DFT results

Ga3AsSb2 (space group No. 156) was studied in r²SCAN, where its volume equals 26.8 Å³/atom. Within PBEsol, ordered Mg0.5Cd0.25Zn0.25O (space group No. 115) is found to have a volume of 12.8 Å³/atom. Within PBEsol, ordered Cd0.25Zn0.75S0.5Se0.5 (space group No. 156) is found to have a volume of 22.1 Å³/atom. MoNb5 (space group No. 65) was studied in r²SCAN+rVV10, where its volume equals 17.4 Å³/atom. Within LDA, ordered K0.5Rb0.5AgO2 (space group No. 38) is found to have a volume of 18.3 Å³/atom. Within AM05, ordered Sn0.5Ge0.5 (space group No. 53) is found to have a volume of 28.8 Å³/atom. Within r²SCAN, L12 CrNi3 (space group Pm-3m) is found to have a volume of 11.0 Å³/atom. Within r²SCAN, Ga2NP (space group P3m1) is found to have a volume of 15.6 Å³/atom. Gd2Si2O7 (space group C2/m) (at 10 GPa) was studied in PBEsol, where its volume equals 12.4 Å³/atom. In the lab, Gd2Si2O7 (P-1) at ambient pressure shows a volume of 12.29 Å³/atom (diffraction). Within PBEsol, Al3Ga2In2Sb7 (space group No. 160) is found to have a volume of 30.5 Å³/atom. Sn3Ru6TaZr2 (space group No. 65) was studied in r²SCAN+SOC, where its volume equals 16.6 Å³/atom. KZrF5 (space group Immm) was studied in SG4, where its volume equals 20.7 Å³/atom. Experimentally, KZrF5 (P-1) has a volume of 13.64 Å³/atom (293 K, diffraction). ordered Cs0.5Rb0.5S (space group No. 44) was studied in r²SCAN, where its volume equals 40.6 Å³/atom. AgSbS (space group No. 62) was studied in r²SCAN, where its volume equals 27.1 Å³/atom. ordered K2Si0.5Ge0.5Sb2 (space group No. 23) was studied in SevenNet-0 (machine-learned potential), where its volume equals 38.2 Å³/atom. Sr2Pd2Au2SiGe3 (space group C2) was studied in GAM, where its volume equals 21.5 Å³/atom.